Computed values

In experiments on Zr2Ni (I4/mcm), the bulk modulus is 119 GPa (CuAl2 type (C16), extrapolated to 0 K). PBE+D3 gives CuAl2-type Zr2Ni a bulk modulus of 128 GPa.
RPBE gives Li2EuGeS4 [I-42m, no. 121] a net magnetic moment of 0.88 μB/atom.
r2SCAN+rVV10 predicts that 1T-TiTe2 [P-3m1] has a net magnetic moment of 0.00 μB/atom.
optB88-vdW predicts that C14 Laves phase NbFe2 has a net magnetic moment of 0.14 μB/atom.
DFT (r2SCAN) gives Sn2Ta2O7 [Fd-3m, no. 227] a cohesive energy of 6.21 eV per atom.
Experimentally, CoCl2 (R-3m) has a volume of 21.09 Å³/atom (diffraction). DFT (r2SCAN) gives CdCl2-type CoCl2 [R-3m, no. 166] a volume of 21.8 Å³/atom.
Measurements on NiWO4 (P2/c) find a formation enthalpy of -1128.8 kJ/mol (monoclinic, 298 K). optB86b-vdW predicts that NiWO4 [P2/c, no. 13] has a formation energy of -1.82 eV/atom.
Measurements on YRh2 (Fd-3m) find a formation enthalpy of -196 kJ/mol (by direct-synthesis calorimetry). HSE06+D3 gives YRh2 [Fd-3m, no. 227] a formation energy of -0.89 eV/atom.
In the lab, Dy2O3 (Ia-3) shows a volume of 15.01 Å³/atom (diffraction). BLYP predicts that C-type Dy2O3 has a volume of 15.7 Å³/atom.
Experiment gives Ta (Im-3m) a C44 of 82.55 GPa (cubic, single crystal, 298 K). MS2 predicts that Ta [Im-3m, no. 229] has an elastic constant C33 of 284 GPa, an elastic constant C44 of 76.4 GPa and an elastic constant C66 of 76.4 GPa.
HSE06 with spin-orbit coupling predicts that Ba3InS4Cl [I4/mcm, no. 140] (using the r2SCAN-rVV10 relaxed structure) has a computed least direct gap of 3.97 eV.
revPBE predicts that spinel-type K2Cd(CN)4 has a bulk modulus of 12 GPa.
In the lab, IrSb3 (Im-3) shows a volume of 24.73 Å³/atom (diffraction). r2SCAN-L gives skutterudite IrSb3 a volume of 25.6 Å³/atom.
Experiment gives AgGaS2 (I-42d) a refractive index of 2.4 (chalcopyrite) and a size of the birefringence of 0.054 (at 10600 nm). hybrid DFT (HSE06) gives chalcopyrite AgGaS2 [I-42d] (remark: of the electrons alone, at long wavelengths) a refractive index of 2.39 and a birefringence of 0.0480.
HSEsol gives A15 V3Sn [Pm-3n, no. 223] a spin moment of V of 1.88 μB.
Experimentally, Ni (Fm-3m) has a = 3.52 Å. r2SCAN+D3 gives face-centered cubic Ni a lattice constant a of 3.460 Å.
DFT (r2SCAN) gives NaVSi2O6 [C2/c, no. 15] an isotropic shear modulus of 74.9 GPa, an isotropic Young's modulus of 187 GPa, an isotropic Poisson's ratio of 0.251, an elastic constant C11 of 229 GPa, an elastic constant C12 of 93.3 GPa and an elastic constant C13 of 55.3 GPa.
As measured, Sr2CuO2Br2 (I4/mmm) has a = 3.991, c = 17.136 Å (single crystal, single-crystal X-ray diffraction). DFT (PBEsol) gives Sr2CuO2Br2 [I4/mmm] a lattice constant a of 3.939 Å and a lattice constant c of 17.560 Å.
Experiment gives Fe3Pt (Pm-3m) an ordered moment of 2.7 μB (for Fe) and an ordered moment of 0.5 μB (ordered fcc, for Pt). hybrid DFT (HSE06) gives L12 Fe3Pt [Pm-3m] a spin moment of Fe of 3.35 μB and a spin moment of Pt of 0.28 μB.
In the lab, RbBr (Fm-3m) shows a C44 of 3.8 GPa (295 K). vdW-DF2 predicts that NaCl-type RbBr has an elastic constant C33 of 36.1 GPa, an elastic constant C44 of 3.8 GPa and an elastic constant C66 of 3.8 GPa.
In experiments on EuPO4 (P21/c), the volume is 11.57 Å³/atom (diffraction). revPBE+D3 predicts that monazite-type EuPO4 has a volume of 12.1 Å³/atom.
DFT (r2SCAN) gives ScNi2 [Fd-3m] a spin moment of Sc of 0.00 μB and a spin moment of Ni of 0.00 μB.
When As2Te3 (C2/m) is measured, the band gap is 1.0 eV (298 K). DFT-LDA gives α-As2Te3 a computed band gap of 0.11 eV.
As measured, KBiSe2 (R-3m) has an optical gap of 1.09 eV (at room temperature, by diffuse reflectance, on a powder). LC-ωPBE predicts that beta-KBiSe2 (using the r2SCAN-rVV10 relaxed structure) has a computed band gap of 5.81 eV.